First-principles data

We ran r2SCAN on HfZrCSi (P4/mmm, #123) and found that its E_f is -0.5 eV atom⁻¹.
When the neutral Au vacancy (V_{Au}) (site 5 of 5) in PdAu12Ag3 (P4/mmm, #123) (32-atom supercell) is calculated with PBEsol, the average DOS within approximately ±0.4 eV of the Fermi level is 0.312 states/eV per atom.
We ran PBEsol+D3(BJ) on Zn5SSe4 (I-4) (remark: doubtful: it includes the strain energy of another functional's geometry) and found that its E_f is -0.7 eV atom⁻¹.
We ran HSE06 on Fe replacing Mn (Fe_{Mn}) in MgMnC2O6 (R-3, #148) (1/4 substitution) (remark: doubtful: it includes the strain energy of another functional's geometry) and found that its ΔE_sub is 0.9 eV.
When CaAu6Si2 (P4/mmm, #123) is calculated with vdW-DF-cx, the average DOS within approximately ±0.4 eV of the Fermi level is 0.297 states/eV per atom.
When Sc3VRu4 (P4/mmm, #123) is calculated with HSE06, the theoretical band-gap energy is 0.0 eV.
We ran HSE06 on the (100) surface of AuPb3 (I-42m) (9.0 Å film) and found that its theoretical band-gap energy is 0.0 eV. Measurements on bulk AuPb3 (I-42m) find a band gap of 0 eV (a metal, no gap).
When the Sc3Cu3SiGe2 (10-10) surface (P-62m, #189) (film 5.6 angstroms in thickness) is calculated with HSE06, the electron work function is 3.3 eV.
We ran PBEsol on the η-AuSn4 (001) surface (Ccce, #68) (film 9.8 angstroms in thickness) and found that its electron work function is 4.4 eV.
When the (110) surface of VTc (Pm-3m) (4.2 Å film) is calculated with v2-sregTM, the average DOS within approximately ±0.2 eV of the Fermi level is 1.113 states/eV per atom.
When CdBi2S4 (C2/m, #12) is calculated with HSEsol, the theoretical band-gap energy is 2.0 eV.
We ran PET-OMat-S (machine-learned potential) on the (11-20) surface of AuCu3Sn2Bi2 (P3m1) (4.3 Å film) and found that its surface energy σ is 0.5 J/m2.
When the CuSiAsS (11-20) surface (R3m, #160) (film 9.4 angstroms in thickness) is calculated with PBEsol, the surface energy σ is 0.6 J/m2.
When Mg2Zn3S3O2 (P1, #1) is calculated with PBEsol, the direction-averaged optical dielectric constant is 5.135 and the long-wavelength refractive index n∞ averaged over polarisation directions is 2.266.
We ran r2SCAN on the EuC2 (100) surface (I4/mmm, #139) (film 9.5 angstroms in thickness) and found that its average DOS within approximately ±0.2 eV of the Fermi level is 1.177 states/eV per atom, its degree of spin polarisation around EF is 92.84 % and its highest spin magnetic moment among all atomic sites is 6.756 μ_B.
We ran PBEsol on C replacing N (C_{N}) (site 1 of 3) in Y2Sc3InN6 (C2, #5) (1/18 substitution) and found that its ΔE_sub is 3.8 eV.
We ran LDA on In3NAsSb (Cm, #8) (remark: doubtful: it includes the strain energy of another functional's geometry) and found that its E_f is -0.1 eV atom⁻¹.
We ran PET-OMat-S (machine-learned potential) on Ge replacing Al (Ge_{Al}) in 211 MAX phase Ta2AlC (1/8 substitution) and found that its ΔE_sub is 0.2 eV.
We ran BEEF-vdW on the (110) surface of LaRhGe (I41md) (6.1 Å film) and found that its average DOS within approximately ±0.2 eV of the Fermi level is 0.846 states/eV per atom.
When the TiNb2 (001) surface (Cmcm, #63) (film 4.7 angstroms in thickness) is calculated with PBEsol, the electron work function is 4.6 eV.
We ran r2SCAN on Bi replacing Ge (Bi_{Ge}) in Sr2ZrGeO6 (Fm-3m, #225) (1/4 substitution) (remark: doubtful: the cell's symmetry or starting geometry may have kept it from a lower structure) and found that its average nearest-neighbor distance at the 6-coordinate dopant site is 2.086 angstrom.
When Sr4NiO6 (R-3c, #167) is calculated with HSE06, the theoretical width of the largest electronic gap close to EF is 2.901 eV and the theoretical energy gap between occupied and unoccupied states is 2.901 eV.
When Ru replacing Rh (Ru_{Rh}) in LaRhIn2 (Cmcm, #63) (1/8 substitution) is calculated with PET-OMat-S (machine-learned potential), the ΔE_sub is 1.1 eV.
When Cm3CdO4 (R-3m) is calculated with PBEsol+U (remark: doubtful), the average DOS within approximately ±0.4 eV of the Fermi level is 0.312 states/eV per atom.
We ran HISS+SOC on HfSe3 (P21/m) and found that its theoretical width of the largest electronic gap close to EF is 1.132 eV and its theoretical energy gap between occupied and unoccupied states is 1.132 eV. In the lab, it shows a band gap of 1.02 eV.
When Mg replacing Si (Mg_{Si}) in Heusler Co2FeSi (1/8 substitution) is calculated with PBEsol (remark: doubtful), the degree of spin polarisation around EF is -61.13 %.
When Ba2Cu3BiO6 (P4/mmm, #123) is calculated with PBEsol+DMFT (remark: doubtful: the run may have ended in a false, metastable or unconverged electronic or spin state), the largest local d moment surviving at long times in the paramagnet is 0.007 μ_B, the instantaneous d-shell moment (maximum over sites) is 0.283 μ_B and the quasiparticle mass enhancement is 1.000.
We ran PBEsol on the (10-10) surface of Ca3Zn2Ga (P-3m1) (13.3 Å film) and found that its surface energy σ is 0.9 J/m2.
We ran r2SCAN on Cd replacing Ir (Cd_{Ir}) in Cs2KIrF6 (Fm-3m, #225) (1/4 substitution) and found that its net spin magnetic moment per cell is 1 μ_B.
When Al replacing Ge (Al_{Ge}) (site 3 of 3) in SnGe5Te6 (Pm, #6) (1/10 substitution) is calculated with PBEsol, the ΔE_sub is 0.0 eV.
When the SnTe3 (110) surface (P4/nmm, #129) (film 9.3 angstroms in thickness) is calculated with HSE06, the average DOS within approximately ±0.2 eV of the Fermi level is 0.271 states/eV per atom.
When the PbZrF6 (110) surface (Cmme, #67) (film 6.2 angstroms in thickness) is calculated with r2SCAN+rVV10, the VBM depth below vacuum is 8.5 eV.